Calculated properties

## Sc2Co3Si [P63/mmc]
G₀W₀@r²SCAN results
τe at 2 eV (G₀W₀): 4.3 fs
G0W0 electron inelastic mean free path at 2 eV: 1.0 nm
G0W0 electron inelastic mean free path at 5 eV: 0.3 nm
G0W0 hole lifetime at 2 eV: 4.3 fs
hole λ_inel (2 eV, G₀W₀): 0.46 nm

## NbV3O8 [No. 51]
r²SCAN+U results
calculated direct gap Eg^dir: 0.63 eV
calculated Eg (with SOC): 0.53 eV

## inverse trirutile Mn2TeO6 [No. 14]
r²SCAN results
shear modulus of elasticity: 73 GPa
Young's modulus (Y): 194 GPa

## Ti3GeC [No. 63], (011) slab
r²SCAN results
surface energy σ: 2.17 J m-2

## Cu2ZnMn3O8 [No. 212]
r²SCAN+U results
crystal density: 5.60 g/cm³
energy relative to competing phases: 21 meV per atom

## GaSiO3 [No. 162]
Boltzmann equation in r²SCAN results
fractional contribution of intermode tunnelling to κph at T = 300 K from the phonon Boltzmann equation in r2SCAN: 1.02 %
κph anisotropy ratio (max/min, 300 K, r2SCAN-BTE): 1.66
lowest directional κL at 300 K (r2SCAN): 29.9 W/(m K)
average phonon linewidth-to-frequency ratio at 300 K from the Boltzmann transport equation with r2SCAN: 0.72 %
BTE-calculated mean phonon thermal conductivity κph at 300 K using the r²SCAN functional: 43.07 W/(m K)

## MgZnO2 [Pna21], temperature: 300
Boltzmann equation in r²SCAN results
κl,avg at T = 300 K (r²SCAN): 24.93 W/(m K)
lowest directional κL at 300 K (r2SCAN, phonon BTE): 23.62 W/(m K)
κph anisotropy ratio (max/min, 300 K, r2SCAN-BTE): 1.14
average phonon linewidth-to-frequency ratio at 300 K from the Boltzmann transport equation with r2SCAN: 0.87 %
fractional contribution of intermode tunnelling to κph at T = 300 K from the phonon Boltzmann equation in r2SCAN: 1.01 %

## TlCu4Se3 [P4/mmm]
r²SCAN results
plasma energy ħω_p (r2SCAN): 2.38 eV
300 K resistivity of 8-nm-wide square nanowires calculated with the r²SCAN functional: 74.2 μΩ cm
electrical resistivity due to phonon scattering at 77 K, calculated with Ziman's formula and the r2SCAN functional: 13.86 μΩ cm
r2SCAN Drude scattering time τ at 300 K: 12.9 fs
temperature coefficient of the phonon-limited resistivity at 300 K in r2SCAN: 0.345 % per K
resistivity ratio of the least conductive to the most conductive direction at the r2SCAN level: 4.69

## alpha-Co [No. 194], (10-11) slab
r²SCAN results
vacuum work function: 4.76 eV
experimental value: Co (P63/mmc): work function = 5 eV (approximate mid-value of reported values)

## ZnTeO4 [P2/c]
r²SCAN+rVV10, harmonic results
lowest r2SCAN phonon frequency at zone-boundary points q = G/2 (negative if imaginary): 82 cm^-1
r2SCAN maximum zone-center phonon frequency without the nonanalytic correction: 795 cm^-1
minimum optical phonon frequency at q = 0 (r2SCAN, imaginary given as negative): 121 cm^-1
average phonon frequency (r2SCAN): 385 cm^-1
E_ZPE (r2SCAN): 71.6 meV per atom
edge wavenumber ratio ν_high/ν_low for the first gap in the r2SCAN lattice vibration spectrum (1 in the absence of a gap): 1.02

## WSe2 [No. 160]
G₀W₀@r²SCAN results
G0W0 onset of fast impact ionisation for electrons: 3.95 eV
calculated Eg (G0W0, as used in the ionization rates): 1.20 eV
G0W0 onset of fast hole-initiated impact ionisation: 4.4 eV
G0W0 quasiparticle lifetime of electrons 15 eV above the conduction band minimum: 0.55 fs
experimental value: WSe2 (2H, P63/mmc): band gap = 1.3 eV (time-resolved ARPES)

## RbLiMoO4 [No. 9]
r²SCAN+rVV10 results
total magnetic moment per atom: 0.00 Bohr magnetons per atom

## MgHgTe2 [No. 122], temperature: 300
GGA-PBEsol results
κL along the c axis at 300 K from the phonon BTE with PBEsol: 0.93 W/(m K)

## CuNb2Te4 [No. 6]
r²SCAN+rVV10 results
V/N: 24.5 Å3/atom

## BiInTe [No. 62]
HSE06 with spin-orbit coupling results
bandgap calculated using HSE06 with SOC: 0.52 eV
E_inv (HSE06, negative for inverted bands): 0.70 eV

## ThGeO4 [I41/a]
DD-RSH-CAM with spin-orbit coupling results
calculated band gap: 7.42 eV